InGa3Al2P2As4 (space group Pm) was studied in PET-MAD-S 1.6 (machine-learned potential), where its V/N equals 22.9 Å3/atom.
The (001) surface of rock-salt InP (space group Fm-3m) (13.6 Å film) was studied in DFT-PBEsol, where its surface energy σ equals 0.51 J/m². Measurements on InP (F-43m) find a surface energy of 0.86 J/m² (single crystal, (110) face, indentation bend fracture).
Ni3Sn2Sb2 (space group C2/m) was studied in PET-OMat-S (machine-learned potential) (remark: without LO-TO splitting), where its top zone-centre optical mode equals 234 cm-1.
The (110) facet of CuTe (space group Fm-3m, #225) (thickness t = 9.5 Å) was studied in PET-MAD-S 1.6 (machine-learned potential), where its surface energy σ equals 0.47 J/m².
Within HSEsol, the (11-20) facet of akimotoite (MgSiO3) (space group R-3, #148) (thickness t = 4.7 Å) is found to have a theoretical band gap E_g of 5.59 eV. In the lab, bulk MgSiO3 (enstatite, Pbca) shows a band gap of 8.8 eV (300 K, normal-incidence specular reflectance).
Within DFT-PBE, a neutral Nb interstitial in Y2TaNbO8 (space group C2, #5) (supercell of 24 atoms) is found to have a maximum displacement of a host atom from its unrelaxed position of 0.281 Å.
VCoSi (space group F-43m, #216) was studied in PET-OMat-S (machine-learned potential), where its V/N equals 13.3 Å3/atom. As measured, VCoSi (Pnma) has a volume of 12.23 Å³/atom (293 K, diffraction).
The (110) facet of zinc-blende CdS (thickness t = 6.2 Å) was studied in DFT-r2SCAN, where its CBM depth below vacuum equals 3.95 eV. In the lab, CdS (P63mc) shows an electron affinity of 4.8 eV (single crystal, photoemission).
Ti incorporated on the Zr sublattice in ZrCl3 (space group P6_3/mcm, #193) (x_Ti = 16.7%) was studied in PBE+D3(BJ), where its spin polarization near the Fermi level equals 36.73 %.
In incorporated on the Cd sublattice in zinc-blende CdSe (space group F-43m, #216) (1 of 16 replaced) was studied in DFT-PBE (remark: doubtful: the moment doesn't fit the electron count, so bands are partly filled on this k-mesh), where its theoretical largest E_g near the Fermi energy equals 0.597 eV and its theoretical E_gap (HOMO-LUMO) equals 0.000 eV. Experimentally, undoped CdSe (sphalerite, F-43m) has a band gap of 1.7 eV (300 K, direct).
In2Hf2O7 (space group C2/m, #12) was studied in DFT-PBE, where its average distance d_avg from Hf to the 5 nearest atoms equals 2.044 Å.
Within optB88-vdW, Ti2GeNiSi2 (space group C2, #5) (remark: doubtful: it includes the strain energy of another functional's geometry) is found to have an alloy formation enthalpy from the C2 parent compounds Ti2GeSi3 and Ti2GeNi3 of 124.2 meV/atom.
Within DFT (LDA), VNiSi (space group F-43m) (remark: doubtful: it includes the strain energy of another functional's geometry) is found to have an enthalpy of formation of -0.35 eV atom⁻¹.
A sheet of BiSbSeTe2 (space group R3m, #160) (2 monolayers) was studied in PBE+D3(BJ), where its energy of cleavage equals 0.45 J/m².
Within HSE06@PBE, the (010) facet of Ta2O5 (space group Cmmm, #65) (thickness t = 6.6 Å) is found to have a theoretical direct band gap of 4.801 eV. Measurements on bulk Ta2O5 (Amm2) find a band gap of 4.0 eV (powder, diffuse reflectance).
The (110) surface of LiIrGa2 (space group Fm-3m) (8.5 Å film) was studied in optB86b-vdW, where its electronic density of states near the Fermi level (within about 0.2 eV) equals 0.403 states/eV per atom.
Within DFT-PBE, Nb3CN2 (space group P-6m2, #187) is found to have a V/N of 11.1 Å3/atom.
Within HSE03, the (010) facet of ordered Ge0.5Si0.5O2 (space group Cmmm, #65) (thickness t = 6.1 Å) is found to have a CBM depth below vacuum of 4.97 eV.
A sheet of W2MoS3Se3 was studied in DFT-PBE, where its unit-cell parameter a equals 3.255 Å, its cell length b equals 16.88 Å and its thickness excluding van der Waals radii equals 3.438 Å.
Within DFT-PBEsol, the (11-20) surface of Ge2Sn (space group P-3m1) (6.3 Å film, hydrogen-capped) is found to have a CBM depth below vacuum of 3.63 eV.
The (001) facet of Li4NH (space group I4_1/a, #88) (thickness t = 9.8 Å) was studied in DFT-r2SCAN, where its theoretical direct band gap equals 1.444 eV.
Within DFT-PBEsol, a (10-10) film of Pd (about 9 Å thick, with Rh for the outermost Pd) is found to have an average nearest-neighbour interatomic distance of 2.642 Å, a thickness excluding van der Waals radii of 6.834 Å and a separation between a replacement atom and the closest atom in the rest of the thin film of 2.642 Å.
A (001) film of BaAgO2 (~9 Å thick, indexed on the ordered crystal's axes) was studied in PBE+D3(BJ), where its CBM depth below vacuum equals 3.34 eV.
Within MACE-MPA-0 (machine-learned potential), rock-salt BaO (space group Fm-3m) is found to have a polycrystalline shear modulus in the Voigt-Reuss-Hill approximation of 34.24 GPa, a Young's modulus (Voigt–Reuss–Hill average) of 87.15 GPa, an elastic stiffness coefficient c11 of 113.8 GPa, an elastic stiffness coefficient c12 of 38.85 GPa, an elastic stiffness coefficient c44 of 32.24 GPa and a Poisson's ratio (Hill) of 0.273. Experiment gives it a shear modulus of 36 GPa (cubic, single crystal, 298 K, Hill average from single-crystal moduli), a C11 of 122 GPa (cubic, single crystal, 298 K), a C12 of 50 GPa (experimental value quoted from Madelung's handbook), a C44 of 34.4 GPa (cubic, single crystal, 298 K) and a Poisson's ratio of 0.287 (rock salt, 296 K, adiabatic, Hill average of single-crystal constants, ultrasonic pulse).
The (100) surface of Ge2Si (space group Pmn21) (5.9 Å film, hydrogen-capped) was studied in RPBE (remark: doubtful: it includes the strain energy of another functional's geometry), where its γ (relative to bulk and molecular H2) equals 0.258 J/m².
A neutral Pb-on-Cd antisite defect in Na2CdPb (space group F-43m, #216) (supercell of 32 atoms) was studied in DFT-PBEsol, where its electronic density of states near the Fermi level (within about 0.4 eV) equals 0.260 states/eV per atom.
Neutral interstitial B in Cu2H (space group C2/m, #12) (supercell size: 36 atoms, chemical potential limit: H-rich) was studied in DFT-r2SCAN, where its formation enthalpy equals 2.06 eV.
Within DFT-PBEsol, the (001) surface of rock-salt PbTe (space group Fm-3m) (6.4 Å film) is found to have an ionization potential (IP) of 4.49 eV. Measurements on PbTe (Fm-3m) find an ionisation energy of 5 eV (photoemission threshold).
A sheet of NbMoS4 (space group Cm) (1 layer) was studied in DFT-PBEsol (remark: doubtful: it includes the strain energy of another functional's geometry), where its enthalpy of formation equals -1.06 eV atom⁻¹.
Sb substituting for Pb (4-fold site) in Pb3ZrTi2O9 (space group Pm) (1 in 6) was studied in DFT-PBEsol, where its largest single-site spin moment (m_max) equals 0.257 μ_B.
A neutral Al monovacancy in ordered RuGa0.5Al0.5 (space group P4/mmm, #123) (32-atom supercell, elemental reference states) was studied in PET-OMAD-S (machine-learned potential), where its formation enthalpy equals 4.40 eV.
ordered Hf0.25Zr0.75O2 (space group P-4m2, #115) was studied in DFT-PBE, where its V/N equals 11.5 Å3/atom.